Computed values

HSE06 run on wurtzite cadmium telluride, relaxed from Cmc2_1 finished: computed E_g^dir = 1.403 eV [experiment: CdTe (P63mc): band gap 1.47 eV (film, UV-Vis absorption)]